Computed values

Compound; Symmetry; System; Functional; Remark; Result; experiment
CuZnAl4; I422; -; GGA-PBEsol; -; volume 15.1 Å³/atom; -
monoclinic ordered W0.5Mo0.5Te2; Cm; -; SevenNet-0+D3(BJ) (machine-learned potential); without LO-TO splitting; top optical phonon 226 cm-1; -
rhombohedral ordered Si0.5Ge2.5N4; R-3m; neutral nitrogen vacancy (next to 3 Ge and 1 Si), vs. pure elements, 28 atoms/cell; PET-OMat-S (machine-learned potential); -; defect formation energy 1.71 eV; -
trigonal Hf3S5Se; P3m1; phosphorus at the sulfur position (site 5 of 5), 1 in every 20 substituted; PBE+D3(BJ); doubtful; "net spin moment of the cell 0.283 μB; largest spin moment on one atom 0.037 μB"; -
tetragonal Mg3Cu2As2Te; P4/mmm; bromine at the tellurium position, 1 in every 4 substituted; GGA-PBEsol; -; "lattice constant a 3.984 Å; lattice constant c 9.327 Å; mean distance from the doped site to its 6 nearest neighbours 2.817 Å; change in volume per atom -1.031 %"; -
trigonal ordered AlSe0.75S0.25; P3m1; cadmium at the aluminum position (site 2 of 4), (0001)-oriented, in-plane biaxial strain of +3%, 1 of 16 sites doped; B3LYP; doubtful; "net spin moment of the cell 0.500 μB; largest spin moment on one atom 0.053 μB"; -
orthorhombic InGaAlAs3(010) surface; Imm2; d_slab = 8.3 Å; HSE06@PBE; -; ionization energy 5.38 eV; -
orthorhombic W2MoGe2Si4; Fmm2; neutral silicon vacancy (next to 2 Ge, 3 Mo, 3 Si and 2 W), simulation box of 27 atoms; DFT-LDA; -; density of states within about 0.4 eV of the Fermi level 0.361 states/eV per atom; -
orthorhombic ScTaO4; Cmc2_1; -; r²SCAN; -; volume 12.7 Å³/atom; -
theta-TaN; P-6m2; (11-20) surface, 10.2 Å film; revPBE; -; density of states within about 0.2 eV of the Fermi level 0.415 states/eV per atom; -
tetragonal GdCuAl3(100) surface; I4mm; d_slab = 4.1 Å; GGA-PBEsol; -; surface energy 1.46 J/m2; -
rhombohedral Al2O3(11-20) surface; R3m; d_slab = 4.5 Å; GGA-PBEsol; -; electron affinity 3.54 eV; Al2O3 (amorphous): electron affinity = 3 eV
orthorhombic TiRuO4; Cmmm; tantalum at the titanium position, 1 in every 4 substituted; DFT-LDA; doubtful: it includes the strain energy of another functional's geometry; substitution energy -0.03 eV; -
trigonal TiTaTe4; P-3m1; neutral tellurium vacancy (next to 3 Ta), vs. pure elements, 24 atoms/cell; PBE+D3(BJ); -; defect formation energy 2.85 eV; -
wurtzite BP; -; neutral copper interstitial defect, simulation box of 36 atoms; MS2; doubtful; "net spin moment of the cell 0.168 μB; largest spin moment on one atom 0.020 μB"; -
rock-salt PbSe; Fm-3m; (110) surface, 4.3 Å film; GGA-PBEsol; -; electron affinity 3.28 eV; PbSe (Fm-3m): electron affinity = 4.2 eV
HfTiSi4; Amm2; -; GGA-PBEsol; -; "lattice constant a 3.599 Å; lattice constant b 3.581 Å; lattice constant c 13.89 Å; density 6.282 g/cm³; mean distance to the nearest neighbour 2.521 Å; shortest distance between two atoms 2.401 Å"; -
Hf2Ti3CN4; R-3m; -; vdW-DF-cx; doubtful: it includes the strain energy of another functional's geometry; energy of formation -1.94 eV/atom; -
cubic MnZn(110) surface; Pm-3m; d_slab = 10.4 Å; GGA-PBEsol; -; "mean distance to the nearest neighbour 2.541 Å; distance between the film's outermost nuclei 8.559 Å; shortest distance between two atoms 2.528 Å"; -
orthorhombic ZrMoS4; Pmma; neutral sulfur on the molybdenum site, simulation box of 24 atoms; DFT-LDA; -; density of states within about 0.4 eV of the Fermi level 0.492 states/eV per atom; -
monoclinic ordered Ge0.5Si0.5O2(001) surface; P2_1/c; d_slab = 4.7 Å; MACE-MPA-0 (machine-learned potential); -; surface energy 0.82 J/m2; -
4H-CdI2; -; -; DFT-LDA; -; calculated band gap 1.98 eV; band gap = 3.2 eV (an indirect gap, at an unstated temperature, by optical absorption, on a single crystal)
rhombohedral NbSSe; R3m; sheet, 4-layer; DFT-LDA; -; density of states within about 0.2 eV of the Fermi level 0.901 states/eV per atom; -
WPtPd; Imm2; neutral Pd vacancy, under -1.2% of biaxial strain in the (001) plane (on the ordered crystal's own axes), 27-atom cell, from the pure elements; PET-OMAD-S (machine-learned potential); -; defect formation energy 2.30 eV; -
rhombohedral ordered InP0.5Sb0.5(11-20) surface; R3m; d_slab = 8.7 Å; GGA-PBEsol; -; ionization energy 4.86 eV; -
orthorhombic GaB2As3(110) surface; Cmc2_1; d_slab = 10.7 Å; PBE+D4; -; ionization energy 4.69 eV; -
monoclinic InAlO3(001) surface; C2/m; d_slab = 11.7 Å; PBE+D3(BJ); -; calculated band gap 0.89 eV; -
tetragonal K2RuMoO6; P4/mmm; neutral hydrogen interstitial defect, simulation box of 30 atoms; AM05; -; density of states within about 0.4 eV of the Fermi level 0.320 states/eV per atom; -
monoclinic Th3B2C3; P2/m; -; r²SCAN; -; density of states within about 0.2 eV of the Fermi level 0.316 states/eV per atom; -
monoclinic In3Al2P3As2; Cm; neutral arsenic vacancy (next to 4 Al), simulation box of 30 atoms; GGA-PBE; -; "mean outward shift of the defect site's first shell of neighbours -0.176 Å; largest shift of a host atom 0.321 Å"; -
monoclinic TaNbO5; Pm; zirconium at the niobium position, 1 in every 4 substituted; GGA-PBEsol; -; "lattice constant a 3.861 Å; lattice constant b 3.871 Å; lattice constant c 6.771 Å; mean distance from the doped site to its 6 nearest neighbours 2.084 Å; change in volume per atom 1.500 %"; -
monoclinic ordered Sc0.75Al0.25N; C2/m; -; DFT-LDA; -; energy of formation -2.15 eV/atom; -